As measured, Sc0.2Al0.8N (alloy, P63mc) has a band gap of 5.0 eV (film, absorption edge from spectroscopic ellipsometry). Calculations on tetragonal ordered Sc0.2Al0.8N (I-4m2) with r²SCAN+D3(BJ)-ATM yield a computed widest gap in the density of states around EF of 3.109 eV and a computed highest occupied to lowest unoccupied eigenvalue gap of 3.109 eV.

With rev-vdW-DF2, we obtain for orthorhombic AuAlS2 (Ibam) a computed widest gap in the density of states around EF of 1.384 eV and a computed highest occupied to lowest unoccupied eigenvalue gap of 1.384 eV.

Calculations on Sc replacing Mo (ScMo) in scheelite-type SrMoO4 (I41/a) (substituted fraction x = 1/4) with AM05 yield a computed widest gap in the density of states around EF of 3.064 eV and a computed highest occupied to lowest unoccupied eigenvalue gap of 0.047 eV.

With DD-RSH-CAM, we obtain for Zn replacing Hg (ZnHg) in tetragonal AgHg2AlSe4 (I-42m) (substituted fraction x = 1/8) a computed widest gap in the density of states around EF of 1.268 eV and a computed highest occupied to lowest unoccupied eigenvalue gap of 1.268 eV.

Calculations on Cl replacing O (ClO) (site 5 of 8) in monoclinic Hf2SnGeO8 (Pm) (substituted fraction x = 1/16) with GGA-PBEsol yield a computed widest gap in the density of states around EF of 1.505 eV and a computed highest occupied to lowest unoccupied eigenvalue gap of 0.000 eV.

With PBEsol+SOC, we obtain for CoPO4 (Pnma) (remark: not the ground state; doubtful) a computed widest gap in the density of states around EF of 0.396 eV.

Calculations on a neutral H interstitial (H_i) in β-CaB2H8 (P42/m) (periodic cell with 44 atoms) with DFT-LDA yield a computed widest gap in the density of states around EF of 2.869 eV and a computed highest occupied to lowest unoccupied eigenvalue gap of 0.000 eV.

In the lab, CuAl0.5Ga0.5O2 (alloy, R-3m) shows a band gap of 2.84 eV (optical absorption). With CAM-B3LYP, we obtain for orthorhombic Cu2GaAlO4 (Pmma) a computed widest gap in the density of states around EF of 6.365 eV and a computed highest occupied to lowest unoccupied eigenvalue gap of 6.365 eV.

With DD-r²SCANH, we obtain for GaAl5P6 (P-4m2) a computed widest gap in the density of states around EF of 2.526 eV and a computed highest occupied to lowest unoccupied eigenvalue gap of 2.526 eV.

With HSE06 hybrid DFT, we obtain for As replacing Se (AsSe) (site 7 of 7) in rhombohedral Mg3Zn4Se7 (R3m) (substituted fraction x = 1/21) a computed widest gap in the density of states around EF of 0.988 eV, a computed highest occupied to lowest unoccupied eigenvalue gap of 0.782 eV, a cell spin magnetic moment of 1 Bohr magnetons and a largest local spin magnetic moment μ_spin of 0.432 Bohr magnetons.

Calculations on a neutral Si vacancy in ZrTi2SiO8 (Cmmm) (48-atom cell) with EV93 yield a computed widest gap in the density of states around EF of 2.236 eV and a computed highest occupied to lowest unoccupied eigenvalue gap of 0.000 eV.

Calculations on O replacing F (OF) in rhombohedral RaMoF6 (R-3m) (substituted fraction x = 1/18) with r²SCAN0 (remark: doubtful: the cells may differ in a second way, such as a distortion that only some of them made, so their differences needn't come from the stated change) yield a computed widest gap in the density of states around EF of 3.452 eV and a computed highest occupied to lowest unoccupied eigenvalue gap of 3.452 eV.

Calculations on triclinic RbC2O2 (P-1) with DFT-LDA yield a computed widest gap in the density of states around EF of 2.619 eV and a computed highest occupied to lowest unoccupied eigenvalue gap of 2.619 eV.

With r²SCAN+rVV10, we obtain for Zn replacing Li (ZnLi) in hexagonal RbLiCrO4 (P63) (substituted fraction x = 1/6) a computed widest gap in the density of states around EF of 2.981 eV and a computed highest occupied to lowest unoccupied eigenvalue gap of 0.000 eV.

With BEEF-vdW, we obtain for Pd replacing Ge (PdGe) (site 1 of 2) in orthorhombic ZrTiGe2O8 (Cmm2) (substituted fraction x = 1/4) a computed widest gap in the density of states around EF of 0.992 eV and a computed highest occupied to lowest unoccupied eigenvalue gap of 0.992 eV.

Calculations on trigonal InAl2P3 (P3m1) with AM05 yield a computed widest gap in the density of states around EF of 1.228 eV and a computed highest occupied to lowest unoccupied eigenvalue gap of 1.228 eV.

With HSE06 hybrid DFT, we obtain for Cs substituting for Ba (10-fold site) in Ba4OBr6 (P63mc) (1 in 16) a computed widest gap in the density of states around EF of 3.628 eV, a computed highest occupied to lowest unoccupied eigenvalue gap of 1.897 eV, a cell spin magnetic moment of 1 Bohr magnetons and a largest local spin magnetic moment μ_spin of 0.922 Bohr magnetons.

With r2SCAN meta-GGA, we obtain for Na substituting for Ca in CaB2S4 (Cccm) (1 in 6) a computed widest gap in the density of states around EF of 2.578 eV and a computed highest occupied to lowest unoccupied eigenvalue gap of 0.000 eV.

Calculations on Se replacing S (SeS) (site 2 of 3) in orthorhombic K3HWOS4 (Pmn21) (substituted fraction x = 1/16) with PBE0 yield a computed widest gap in the density of states around EF of 4.053 eV and a computed highest occupied to lowest unoccupied eigenvalue gap of 4.053 eV.

With GGA-PBEsol, we obtain for a neutral Si vacancy in Ba2SiSe5 (Cm) (32-atom cell) (remark: doubtful: the cell, or its vacuum, may be too small for this result) a computed widest gap in the density of states around EF of 0.523 eV and a computed highest occupied to lowest unoccupied eigenvalue gap of 0.523 eV.

Calculations on tetragonal ZnAl6SnN8 (P-42m) with HSE06 hybrid DFT yield a computed widest gap in the density of states around EF of 3.284 eV and a computed highest occupied to lowest unoccupied eigenvalue gap of 3.284 eV.

With HSE12s, we obtain for Ga replacing Sn (GaSn) in rhombohedral CaBi2SnO6 (R3) (substituted fraction x = 1/4) a computed widest gap in the density of states around EF of 3.969 eV, a computed highest occupied to lowest unoccupied eigenvalue gap of 0.000 eV, a cell spin magnetic moment of 1 Bohr magnetons and a largest local spin magnetic moment μ_spin of 0.070 Bohr magnetons.

With HSE06 hybrid DFT, we obtain for vanadium replacing S in hexagonal CaSO4 (P6422) (substituted fraction x = 1/6) a computed widest gap in the density of states around EF of 4.524 eV, a computed highest occupied to lowest unoccupied eigenvalue gap of 0.848 eV, a cell spin magnetic moment of 1 Bohr magnetons and a largest local spin magnetic moment μ_spin of 0.261 Bohr magnetons.

Calculations on monoclinic Ga5AlAs2Sb4 (Pm) with HSE06 hybrid DFT yield a computed widest gap in the density of states around EF of 0.612 eV and a computed highest occupied to lowest unoccupied eigenvalue gap of 0.612 eV.

Calculations on rhombohedral Cd4Hg3S6Se (R3m) with PBE0 (remark: doubtful) yield a computed widest gap in the density of states around EF of 1.295 eV.

In the lab, GaSe (P-6m2) shows a band gap of 2.1 eV (layered bulk, photoluminescence). With HSE06+D3(BJ), we obtain for ε-GaSe a computed widest gap in the density of states around EF of 1.879 eV and a computed highest occupied to lowest unoccupied eigenvalue gap of 1.879 eV.

With HSE06 hybrid DFT, we obtain for rhombohedral ZnMn3O7 (R-3) (remark: not the ground state) a computed widest gap in the density of states around EF of 3.566 eV, a computed highest occupied to lowest unoccupied eigenvalue gap of 3.566 eV and a largest local spin magnetic moment μ_spin of 2.733 Bohr magnetons.

With TASK, we obtain for Nb replacing Zr (NbZr) (site 2 of 2) in orthorhombic Zr3Ni4Bi2Sb2 (Fmm2) (substituted fraction x = 1/9) a computed widest gap in the density of states around EF of 0.688 eV and a computed highest occupied to lowest unoccupied eigenvalue gap of 0.000 eV.

With HSE06 hybrid DFT, we obtain for a neutral Zn vacancy in ZnPVO5 (C2/c) (32-atom cell) a computed widest gap in the density of states around EF of 0.958 eV, a computed highest occupied to lowest unoccupied eigenvalue gap of 0.958 eV, a cell spin magnetic moment of 6 Bohr magnetons and a largest local spin magnetic moment μ_spin of 1.281 Bohr magnetons.

With HSE06 hybrid DFT, we obtain for KAuCdSe2 (P-1) a computed widest gap in the density of states around EF of 2.571 eV and a computed highest occupied to lowest unoccupied eigenvalue gap of 2.571 eV.

With LMBJ, we obtain for neutral antisite Al on the In sublattice (AlIn) (next to 4 Sb) in triclinic In3Al3P2Sb4 (P1) (periodic cell with 24 atoms) a computed widest gap in the density of states around EF of 0.662 eV and a computed highest occupied to lowest unoccupied eigenvalue gap of 0.662 eV.

Calculations on Bi substituting for Mn in MnCl2Br2 (P-1) (1 in 6) with DD-r²SCANH (remark: doubtful) yield a computed widest gap in the density of states around EF of 1.009 eV and a computed highest occupied to lowest unoccupied eigenvalue gap of 1.009 eV.